| Compound | Space group | System | experimental value | Functional | Remark | Result |
|---|---|---|---|---|---|---|
| YNb2Ru3 | P4/mmm, No. 123 | - | - | PBEsol | - | calculated E_gap 0.00 eV |
| Zr2ZnIn | Cmmm | - | - | PBEsol | - | electrical resistivity at 300 K 23.9 micro-ohm cm |
| Mg2Ga | P4/nmm, No. 129 | on the lattice of Mg2Si | - | r2SCAN | - | electronic DOS in a window of about ±0.2 eV centered on the Fermi energy 0.342 states/eV per atom; free-carrier plasma energy averaged over all directions 6.249 eV; unscreened plasma energy in the basal plane 6.880 eV; bare c-axis plasma frequency ωp,c 4.739 eV; directionally averaged resistivity–mean free path product 12.30 10⁻¹⁶ Ω m²; (ρλ)_ab 10.58 10⁻¹⁶ Ω m² |
| TiO2(B) | C2/m, No. 12 | - | TiO2 (P42/mnm): volume 10.38 Å³/atom (diffraction) | PBEsol | - | atomic volume 11.8 A^3/atom |
| Hf3NbC2Si2 | P3m1, No. 156 | - | - | HISS | - | calculated E_gap 0.00 eV |
| HfNi2Si2 | I4/mmm, No. 139 | +2% uniaxial strain along [001] | - | PBEsol | - | basal-plane resistivity due to electron-phonon scattering at 300 K 15.50 micro-ohm cm; phonon-limited resistivity along the c axis at 300 K 8.405 micro-ohm cm; electron-phonon coupling strength λ 0.274; electron mean free path at 300 K 8.891 nm |
| Cu3Sc3SeS5 | P31m | - | - | r2SCAN | - | atomic volume 21.4 A^3/atom |
| Au2TeS | Cmc21, No. 36 | - | - | r2SCAN | doubtful: it relaxed to a cell whose proportions differ from the given one's by over 8% | frequency of the lowest Γ-point optical mode (negative values denote imaginary frequencies) 16.82 1/cm |
| Mg4STe3 | R3m | - | - | PET-OMat-S (machine-learned potential) | - | atomic volume 31.4 A^3/atom |
| Zn4Te3O | P-43m, No. 215 | - | - | SevenNet-0 (machine-learned potential) | without LO-TO splitting | highest Γ-point phonon frequency 259 1/cm |
| LiBaSeH | P4/nmm | - | - | r2SCAN+D4 | - | harmonic average of the effective mass of holes over crystal directions 0.539 m_0 |
| Ti2InSi | P4/mmm, No. 123 | - | - | HSE06 | doubtful: it includes the strain energy of another functional's geometry | ΔEf -0.42 eV atom⁻¹ |
| Nb4VW3Al4 | P2/m, No. 10 | - | - | PBEsol | - | longitudinal wave speed cL in a polycrystal 5.787 km/s; S-wave velocity of the polycrystalline material 3.073 km/s; θD^el 405.6 K |
| ZrV2C2 | R-3m | on the lattice of TaV2C2 | - | PBEsol | without LO-TO splitting | highest Γ-point phonon frequency 657 1/cm |
| Hf2Ti2CN | Pm, No. 6 | - | - | r2SCAN | - | cell length a 5.173 angstrom; b-axis lattice constant 3.196 angstrom; unit-cell parameter c 5.180 angstrom; crystal density 9.284 g/cm³; mean NN distance 2.153 angstrom; cell angle beta (conventional cell) 90.04 degrees |
| AgTlSe | Pnma, No. 62 | - | - | HSE06 | - | calculated direct gap Eg,dir 1.247 eV |
| Pd2InGa | Cmmm, No. 65 | - | - | HSE06 | - | calculated E_gap 0.00 eV |
| RbCsTl2BrCl3 | Pm | - | - | PET-OMAD-S (machine-learned potential) | - | atomic volume 35.8 A^3/atom |
| NbRu2Cu | Fm-3m, No. 225 | - | - | AM05+SOC | - | electronic DOS in a window of about ±0.2 eV centered on the Fermi energy 1.134 states/eV per atom; average vF 3.274 10⁵ m/s |
| KInSe2 | P-3m1, No. 164 | - | KInSe2 (C2/c): volume 31.17 Å³/atom (diffraction) | PET-OMAD-S (machine-learned potential) | - | atomic volume 26.8 A^3/atom |
| Al2Se5 | C2/m | -3% uniaxial strain along [010] | - | SevenNet-0+D3(BJ) (machine-learned potential) | without LO-TO splitting | highest Γ-point phonon frequency 406 1/cm |
| CuInGa4Se8 | P-42m, No. 111 | - | - | LDA | doubtful: it includes the strain energy of another functional's geometry | ΔEf -0.50 eV atom⁻¹ |
| WSSe | C2/m, No. 12 | - | - | r2SCAN+rVV10 | - | crystal density 8.452 g/cm³; mean NN distance 2.461 angstrom; cell length a 12.85 angstrom; b-axis lattice constant 3.239 angstrom; unit-cell parameter c 5.615 angstrom; cell angle beta (conventional cell) 97.49 degrees |
| Td-WSe2 | - | - | WSe2 (P63/mmc): volume 20.26 Å³/atom (diffraction) | GFN1-xTB (tight binding) | doubtful: it relaxed to a cell whose proportions differ from the given one's by over 8% | atomic volume 18.9 A^3/atom |
| Zr2PdBi3 | P-4m2, No. 115 | - | - | PET-MAD-S 1.6 (machine-learned potential) | - | elastic stiffness c44 17.83 GPa; Poisson's ratio (Voigt–Reuss–Hill average) 0.344; longitudinal wave speed cL in a polycrystal 3.418 km/s; S-wave velocity of the polycrystalline material 1.666 km/s; θD^el 192.4 K |
| BaWSe4 | I41/amd, No. 141 | - | - | HSE06 | - | calculated E_gap 1.68 eV |
| NaScTe2 | R-3m, No. 166 | - | - | PBEsol | - | θD^el 227.9 K |
| NaCoO2 | P4/nmm, No. 129 | - | - | HSE06 | not the ground state; doubtful: two programs disagree under PBEsol | frequency of the lowest Γ-point optical mode (negative values denote imaginary frequencies) 93.95 1/cm |
| PbSiO4 | Cmmm, No. 65 | - | - | MS2 | - | calculated E_gap 0.43 eV |
| Pt8AgAu | P2/m, No. 10 | - | - | OFR2 | - | ΔEf 0.00 eV atom⁻¹ |
| LiGaTe2 | R-3m | - | - | MS1 | - | atomic volume 24.3 A^3/atom |
| L10 AuCu | P4/mmm | +1% uniaxial strain along [100] | - | PBEsol | doubtful | E_strained − E_unstrained 0.760 meV/atom |